| formula | space group | system | measured | theory | result |
|---|---|---|---|---|---|
| tetragonal MoRu3Al2 | P4/mmm | - | - | r2SCAN meta-GGA | lowest optical phonon at the zone centre (negative if imaginary) 121.3 cm⁻¹ |
| chalcopyrite AISe | I-42d | biaxial ε_∥ = +0.5%, (110) plane | - | HSE06 hybrid DFT | lowest optical phonon at the zone centre (negative if imaginary) 31.45 cm⁻¹ |
| ZrV4Mo | F-43m | - | - | rev-vdW-DF2 | lowest optical phonon at the zone centre (negative if imaginary) 171.7 cm⁻¹ |
| monoclinic ordered In0.75Ga0.25Se0.25S0.75 | Pm | biaxial ε_∥ = -2%, (001) plane | - | r2SCAN meta-GGA | lowest optical phonon at the zone centre (negative if imaginary) 44.77 cm⁻¹ |
| rhombohedral vanadium aluminium carbide (V2AlC) | R-3m | - | V2AlC (P63/mmc): resistivity 25 μΩ cm (300 K) | GGA-PBEsol | lowest optical phonon at the zone centre (negative if imaginary) 177.0 cm⁻¹; resistivity from phonons at 300 K (in the basal plane) 31.13 μΩ cm; resistivity from phonons at 300 K (along c) 33.59 μΩ cm; electron-phonon coupling constant λ 0.432; electrons' mean free path at 300 K 4.039 nm |
| hexagonal Pd2Te | P6_3/mmc | - | - | r2SCAN meta-GGA | lowest optical phonon at the zone centre (negative if imaginary) 74.11 cm⁻¹ |
| cubic Mg3SnO | Pm-3m | - | - | HSE06 hybrid DFT | lowest optical phonon at the zone centre (negative if imaginary) 159.1 cm⁻¹ |
| hexagonal AuCuIn2O4 | P-6m2 | - | - | r2SCAN meta-GGA | lowest optical phonon at the zone centre (negative if imaginary) 35.27 cm⁻¹; mean lattice thermal conductivity at 300 K 21.01 W/(m K); lattice thermal conductivity across the c axis at 300 K 19.59 W/(m K); lattice thermal conductivity along the c axis at 300 K 23.84 W/(m K); mean lattice thermal conductivity at 300 K with a single isotope of each element 21.25 W/(m K) |
| tetragonal SrZn2Al2 | I4/mmm | - | - | WC | lowest optical phonon at the zone centre (negative if imaginary) 121.1 cm⁻¹ |
| MgLi5 | P-62m | on the lattice of MgSn5 | - | HSE06 hybrid DFT | lowest optical phonon at the zone centre (negative if imaginary) 103.4 cm⁻¹ |
| trigonal Mo2Ru3Ni | P3m1 | shear strain of +1.5% between the [11-20] and [1-100] directions | - | PET-OMat-S (machine-learned potential) | lowest optical phonon at the zone centre (negative if imaginary) 65.71 cm⁻¹ |
| cubic ordered BaHf0.5Zr0.5O3 | Fm-3m | (001) in-plane biaxial strain of -3%, no out-of-plane cell relaxation | - | BEEF-vdW | lowest optical phonon at the zone centre (negative if imaginary) -97.94 cm⁻¹ |